Calculated properties

[r2SCAN+rVV10] Ga₃InO₆ (space group No. 8): min. optical phonon freq. = 89 cm-1, highest zone-centre phonon wavenumber with the longitudinal-optical (LO) correction = 783 cm-1, total bandwidth of hyperbolic dispersion = 451 cm-1
[r²SCAN] Hf₅H₃ (space group No. 166): calculated density = 12.60 g/cm3, decomposition energy (negative if stable) = 50 meV/atom, cohesive energy (E_coh) = 5.14 eV/atom, D(E_F) = 0.42 per eV per atom
[r²SCAN] Cs2BaF4 (space group I-42d) (remark: without LO-TO splitting): highest optical phonon frequency at Γ = 273 cm-1
[r²SCAN] AgC₄N₃ (space group No. 63) (remark: without LO-TO splitting): highest optical phonon frequency at Γ = 2310 cm-1
[r2SCAN+rVV10] CaBa₃OCl₆ (space group No. 186): hydrostatic piezoelectric charge coefficient = 3.4 pC/N, minimum principal piezoelectric strain coefficient for a field along the polar axis = -3.8 pC/N, largest shear piezoelectric strain constant = 12.4 pC/N, max. thickness-shear k² = 2.6 %
[r2SCAN, of the electrons alone, at long wavelengths] AuTlCl₄ (space group No. 15): birefringence Δn = 0.271, RI = 2.119
[r2SCAN+rVV10] K2NiP (space group P-6m2): net magnetization = 0.00 Bohr magnetons per atom
[r2SCAN, of the electrons alone, at long wavelengths] WO3 (space group P63cm): RI = 2.178, birefringence Δn = 0.060; vs experiment: WO3 (P21/c): refractive index = 2.3, size of the birefringence = 0.42 (single crystal, 298 K, maximum birefringence, modified Chaulnes method)
[r2SCAN+rVV10] LaCBr (space group No. 12): transport spin polarization (negative if minority spins dominate) = 0.0 %, root mean square Fermi velocity = 4.89 10⁵ m/s, minimum directional plasma frequency = 0.34 eV, resistivity–MFP product = 29.2 10⁻¹⁶ Ω m², minimum ρλ over the transport axes = 15.5 10⁻¹⁶ Ω m², maximum plasma frequency over all directions = 4.41 eV
[r²SCAN] AlZnCa (space group No. 62): solar absorptance α_s (flat surface) = 39 %, LSPR quality factor −ε′/ε″ (λ = 300 nm) = 0.87, reflectance R at λ = 300 nm = 58 %, visible light transmission (VLT) at 10 nm film thickness = 20 %, ΔR between polarizations at 300 nm = 3 points
[Boltzmann equation in PET-MAD, on a structure that the potential relaxed and DFT didn't] PtAlF7 (space group Imma), temperature: 300: coherence (tunnelling) conductivity normalised to total κ_L at room temperature (BTE, MLIP force constants) = 14 %, 4-phonon scattering normalised by total scattering for heat-transporting modes at room temperature (phonon Boltzmann equation, MLFF) = 13 %, mean free path above which phonons carry half of the heat at room temperature (Boltzmann transport, machine-learned potential) = 16.6 nm
[r²SCAN] TiP-type ZrP: atomic volume = 18.7 Å3/atom; vs experiment: ZrP (Fm-3m): volume = 18.30 Å³/atom (diffraction)
[DFT-LDA] AlCuSi (space group No. 216): calculated density = 4.57 g/cm3, D(E_F) = 0.23 per eV per atom
[HSE] K2HfF6 (space group P-3m1): calculated minimum direct energy gap = 9.52 eV
[HSE06, of the electrons alone, at long wavelengths] WMgPb₂O₆ (space group No. 225): birefringence Δn = 0.000, RI = 2.360
[r2SCAN+rVV10] InKO₂ (space group No. 166): atomic volume = 14.3 Å3/atom